Simulation summary

Q: What does DFT-PBEsol give for ordered AlP₀.₂₅As₀.₅Sb₀.₂₅ (Aem2)?
A: The energy relative to the Pmm2 order is 4.446 meV/atom.

Task: estimate the optB88-vdW result for Y₂GeSiO₇ (C2/m) (-2% uniaxial deformation along [100]).
Answer: theoretical smallest direct gap 4.485 eV

Task: estimate the rVV10 result for orthorhombic tungsten ditelluride.
Answer: volume 27.0 Å³ per atom

Task: estimate the PBE+D3(BJ) result for HfZrSe4 (P-3m1) (+3.6% shear strain between [1-100] and [11-20]).
Answer: mean distance to the nearest neighbour 2.662 Å, shortest distance from Zr to its first shell of neighbours 2.670 Å and longest distance from Zr to its first shell of neighbours 2.697 Å

Task: estimate the DFT-PBE result for 1T-platinum ditelluride.
Answer: density of states within about 0.2 eV of the Fermi level 0.420 states/eV per atom, mean Fermi velocity 5.394 10⁵ m/s, Drude plasma energy (mean over directions) 4.163 eV, Drude plasma energy (in the basal plane) 4.251 eV, Drude plasma energy (along c) 3.980 eV and resistivity times mean free path, ρλ (mean over directions) 18.75 10⁻¹⁶ Ω m²
In the lab, it shows a plasma energy of 3.43 eV (in the basal plane, 10 K, Drude-Lorentz fit to infrared conductivity) and a plasma energy of 3.43 eV (in the basal plane, at 10 K, from infrared reflectivity, on a single crystal).

Q: What does GLLB-SC give for TiSiC₂ (P3m1) (under biaxial strain of -2.4% in the (0001) plane)?
A: The hole mass (harmonic mean over directions) is 0.869 m_e.

Task: estimate the rSCAN result for ScIn2GaO6 (R3).
Answer: hole mass (harmonic mean over directions) 2.039 m_e

Q: What does rigid-ion Morse (force field) give for BaSrTi2O6 (P4mm) (+1% biaxial strain in the (110) plane) (remark: doubtful)?
A: The energy relative to the unstrained cell is 2.646 meV/atom and the mean in-plane stress, positive in tension is 3.360 GPa.

Q: What does DFT (LDA) give for CdPbH₄ (P4/mmm) (at a pressure of 2 GPa)?
A: The volume is 11.4 Å³ per atom.

Task: estimate the PET-OMat-S (machine-learned potential) result for PdLi₂O₂ (Immm) (under biaxial strain of +2% in the (100) plane).
Answer: lowest optical phonon at the zone centre (negative if imaginary) 213.1 cm⁻¹

Task: estimate the DFT-PBEsol result for SnMn₃ (I4/mmm).
Answer: magnetic moment 0.24 μB per atom

Task: estimate the MS2 result for a freestanding sheet of ordered Sn₀.₅Ge₀.₅SSe.
Answer: theoretical band gap 0.52 eV